DFT results

GGA-PBEsol run on Zr4RuAlC2 in P-6m2 finished: density of electronic states g(E) within roughly 0.2 eV on either side of the Fermi level = 0.598 states/eV per atom
LDA run on C5FeO5 in C2/c, No. 15, pressure: 1.5 GPa finished: theoretical lowest direct bandgap = 3.517 eV
PBEsol+DMFT run on VTe in Cmcm finished: largest persistent d-electron local moment in the paramagnet = 2.655 μ_B, max. d-shell μ_inst = 2.938 μ_B
GGA-PBEsol run on silver oxide in Pnma, No. 62 finished: formation energy from the elements = 0.00 eV per atom; vs experiment: Ag2O (Pn-3m): formation enthalpy -31.1 kJ/mol (298.15 K)
r²SCAN run on GePb6Si5 in P3m1, No. 156 finished: atomic volume = 30.0 Å3/atom
SCAN run on Pd3Zr in Pm-3m, No. 221 finished: atomic volume = 15.8 Å3/atom; vs experiment: Pd3Zr (P63/mmc): volume 15.74 Å³/atom (diffraction)
LDA run on LuO7Si2Y in C2, No. 5 (remark: doubtful: it includes the strain energy of another functional's geometry) finished: formation energy from the elements = -3.61 eV per atom
HSE06+D3(BJ) run on Ga4In2S3Te3 in Cm, No. 8, +6.75% shear deformation between [010] and [001] finished: theoretical lowest direct bandgap = 1.841 eV